First-principles data

DFT-r2SCAN run on Rb2Bi(ClO4)5 (space group P-1, no. 2) finished: average volume per atom = 15.5 A^3/atom [lab value: volume = 15.50 Å³/atom (diffraction)]
DFT-r2SCAN run on Ti3GaC (space group Cmcm, no. 63) finished: average volume per atom = 14.1 A^3/atom